DFT results

We ran the RPA on formation and cohesion (on r²SCAN's orbitals) on RhIn2 in Fm-3m (remark: from fcc In) and found that its formation energy by the RPA is -0.34 eV per atom.
We ran DFT (r2SCAN) on Lu2RuO5 in Pnma and found that its energy of formation is -2.70 eV per atom.
We ran DFT (r2SCAN) on Na2Fe2Ru2O9 in P-3c1 and found that its calculated band gap is 1.08 eV.
When BOF (boron oxyfluoride) in Pnma is calculated with hybrid DFT (HSE06), the calculated least direct gap is 8.91 eV.
When Sc3MgSi in Amm2 is calculated with DFT (r2SCAN), the energy of formation is -0.38 eV per atom.
When In2C in P2 is calculated with DFT (r2SCAN), the density is 6.21 g/cm³, the cohesive energy is 4.12 eV/atom and the states at Fermi level is 0.30 per eV per atom.
When chalcopyrite lithium gallium telluride in I-42d is calculated with r²SCANh, the calculated least direct gap is 2.73 eV, the calculated band gap with spin-orbit coupling is 2.34 eV, the density is 4.60 g/cm³ and the energy above competing phases is -33 meV/atom. Experimentally, it has a band gap of 2.31 eV (chalcopyrite).
We ran hybrid DFT (HSE06) on ZnSb2O6 in P42/mnm and found that its calculated band gap is 2.77 eV. Experiment gives it a band gap of 3.31 eV (single crystal, 295 K, UV-vis absorption edge).
We ran r²SCAN+rVV10 on HfInBiSe in P3m1 and found that its density is 9.17 g/cm³, its energy above competing phases is 216 meV/atom, its cohesive energy is 4.14 eV/atom and its states at Fermi level is 0.63 per eV per atom.
We ran hybrid DFT (HSE06) on Na4CaCd3Zr2O10 in P1 and found that its calculated band gap is 3.71 eV.
When La5Al12 in C2/m is calculated with DFT (r2SCAN), the energy of formation is -0.42 eV per atom.
When FeTi3N2 in P63/mmc is calculated with DFT (PBEsol), the shear modulus is 97 GPa and the Young's modulus is 253 GPa.
We ran DFT (r2SCAN) on Mn3Co6Ge2P in Immm and found that its bulk modulus is 219 GPa.
When Sr2NiSi in R3m is calculated with r²SCAN+rVV10, the energy of formation is -0.36 eV per atom.
We ran DFT (r2SCAN) on Mn2NiCu5 in P4/mmm and found that its volume is 12.1 Å³ per atom.
When Co3CuAl4 in Im-3m is calculated with DFT (r2SCAN) (remark: the magnetic order is undecided), the largest atomic moment is 0.79 μB, the magnetisation is 0.25 T, the size of the spin polarisation at Fermi level is 16 % and the lead of parallel spins over the best other order is 0.0 meV per magnetic atom.
When Ti3O5 (trititanium pentoxide) in Cmc21 (transition: Néel) is calculated with HSE06 fit to orders, the Curie-Weiss temperature by the fit to orders in HSE06 is -28 K.
We ran DFT (r2SCAN) on ordered NiSb0.25As0.75 in P-6m2 and found that its energy of formation is -0.25 eV per atom.
When AlNbIrTe5 in P21/m is calculated with r²SCAN+rVV10, the energy of formation is -0.47 eV per atom.
We ran r²SCAN+rVV10 on Au2GeMoO6 in P-1 and found that its net moment is 0.00 μB per atom.
We ran DFT (r2SCAN) on MgFe2ZnGe2 in P4/nmm and found that its volume is 15.2 Å³ per atom.
We ran DFT (r2SCAN) on Mn2Ga in I4/mmm and found that its volume is 14.5 Å³ per atom.
When K4BN2Cl in P21/c is calculated with PET-MAD, harmonic, on a structure that the potential relaxed and DFT didn't, the lowest optical phonon at Γ (negative if imaginary) by a learned potential is 33 cm⁻¹, the highest phonon at Γ without the LO shift by a learned potential is 1721 cm⁻¹, the lowest phonon among the waves that double the cell (negative if imaginary) by a learned potential is 16 cm⁻¹, the most imaginary phonon (negative, or 0 if there is none) by a learned potential is 0 cm⁻¹, the top of the phonon spectrum by a learned potential is 1724 cm⁻¹ and the mean phonon frequency by a learned potential is 275 cm⁻¹.
When In2AlN2 in Pmc21 is calculated with DFT (r2SCAN), the volume is 15.5 Å³ per atom.